Crystal & Space group & Case & Method & Remark & Result & experiment \\
\hline
Cd3Hg3Se5Te & C2/m & on the lattice of Zn3Hg3Se5Te & r2SCAN meta-GGA & - & mean nearest-neighbour (NN) spacing 2.772 Å; avg. NN distance at the Cd site (6 neighbors) 2.846 Å & - \\
In$_6$GaAlN$_8$ & P3m1 & - & HSE06@PBE & - & calculated band gap E$_g$ 1.27 eV & - \\
MnCo7 & Fm-3m & at 9 GPa & DFT (PBEsol) & - & density of states within about 0.2 eV of the Fermi energy 1.452 states/eV per atom; spin polarization near E$_F$ -10.57 %; maximum spin magnetic moment on a single atom 1.632 Bohr magnetons & - \\
Cu3InSn3Bi & Pmm2 & at 1.5 GPa & DFT (PBEsol) & - & calculated band gap E$_g$ 0.00 eV & - \\
VFe$_2$C & Pna2$_1$ & uniaxial strain ε = -1.5% along [100] & SevenNet-0 (machine-learned potential) & - & mean atomic volume 9.9 Å³ per atom & - \\
delta-tungsten mononitride & P$\bar{6}$m2 & +4.5% shear, axes [0001] and [1$\bar{1}$00] & r2SCAN meta-GGA & - & mean nearest-neighbour (NN) spacing 2.146 Å; minimum first-shell distance around W 2.146 Å; longest W–X distance (X = first-shell neighbor) 2.245 Å & - \\
Ag$_3$Mn$_3$VS$_8$ & R$\bar{3}$m & biaxial ε$_∥$ = +0.75%, (0001) plane & HSE06 hybrid DFT & - & total magnetic moment per atom 0.87 Bohr magnetons per atom & - \\
carborundum & P3m1 & - & DFT (PBEsol) & - & lowest photon energy hν with α ≥ 10 μm⁻¹ 4.484 eV; reflectance at 589 nm 22.99 %; n at 589 nm 2.842; extinction coefficient at 589 nm 0.000; n at 193 nm 4.030; extinction coefficient at 193 nm 2.061 & SiC (phase not stated): refractive index = 2.68 (average) \\
CS$_{14}$ & R$\bar{3}$m & pressure: 1 GPa & PBEsol+D3 & - & mean atomic volume 22.1 Å³ per atom & CS14 (R-3m) at ambient pressure: volume = 25.30 Å³/atom (diffraction) \\
TiRh$_4$Zn$_2$Ge & P4/mmm & - & WC & - & density of states within about 0.2 eV of the Fermi energy 0.310 states/eV per atom & - \\
ZnCdTe$_2$ & P$\bar{4}$m2 & uniaxial strain ε = +3% along [110] & DFT (PBEsol) & - & calculated band gap E$_g$ 0.76 eV & - \\
Ti$_4$ZnRh & P4/nmm & pressure: 4 GPa & r2SCAN meta-GGA & - & calculated band gap E$_g$ 0.00 eV & - \\
Fe5Ir4 & I4/mmm & - & HSE06 hybrid DFT & not the ground state; doubtful: it includes the strain energy of another functional's geometry & heat of formation 0.01 eV per atom & - \\
Co$_7$Al & Fm$\bar{3}$m & biaxial ε$_∥$ = -0.8%, (001) plane & r2SCAN meta-GGA & - & density of states within about 0.2 eV of the Fermi energy 0.660 states/eV per atom; spin polarization near E$_F$ -60.94 %; maximum spin magnetic moment on a single atom 1.874 Bohr magnetons; strain energy per atom 0.475 meV per atom; direction-averaged in-plane stress σ$_{ip}$ (positive for tension) -1.002 GPa & - \\
Sr$_8$Ir$_4$Fe$_3$Co & R3m & - & DFT-LDA & - & density of states within about 0.4 eV of the Fermi energy 0.941 states/eV per atom; spin polarization near E$_F$ -35.34 %; maximum spin magnetic moment on a single atom 2.241 Bohr magnetons & - \\
ScInPbCl6 & P312 & +1.5% uniaxial strain along [0001] & OFR2 & - & strain energy per atom 0.489 meV per atom; stress along the uniaxial loading direction (positive for tension) 0.161 GPa & - \\
NaLiRaSnSe$_4$ & I$\bar{4}$ & biaxial ε$_∥$ = -0.8%, (001) plane & DFT (PBEsol) & - & mean atomic volume 28.2 Å³ per atom & - \\
Lu$_2$C$_2$N$_4$O & C2/c & -1.5% biaxial strain parallel to (001), zero out-of-plane strain & HSE06 hybrid DFT & - & mean nearest-neighbour (NN) spacing 1.558 Å; minimum first-shell distance around N 1.217 Å; longest N–X distance (X = first-shell neighbor) 1.225 Å & - \\
NaAuTe$_2$ & C2/m & - & HSE06 hybrid DFT & doubtful: it includes the strain energy of another functional's geometry & heat of formation -0.49 eV per atom & - \\
BaCuSeF & P4/nmm & - & DFT-LDA & - & harmonic mean of the directional hole effective masses 0.630 m_0 & - \\
V$_2$CrMo & P4/mmm & - & DFT (PBEsol) & - & mean atomic volume 13.0 Å³ per atom & - \\
PdAu$_5$Cu$_4$ & Cmmm & - & DFT-LDA & - & density of states within about 0.2 eV of the Fermi energy 0.277 states/eV per atom & - \\
TaMo$_2$N$_3$ & R32 & - & PET-MAD-S 1.6 (machine-learned potential) & - & C$_{44}$ 103.7 GPa; isotropic Poisson ratio (VRH) 0.286; v$_L$ (polycrystal) 5.952 km s⁻¹; polycrystalline transverse sound velocity 3.257 km s⁻¹; elastic Debye temperature θ$_D$ 496.3 K & - \\
face-centered cubic wolfram & - & - & GFN1-xTB (tight binding) & - & mean atomic volume 16.9 Å³ per atom & W (Im-3m): volume = 15.85 Å³/atom (diffraction) \\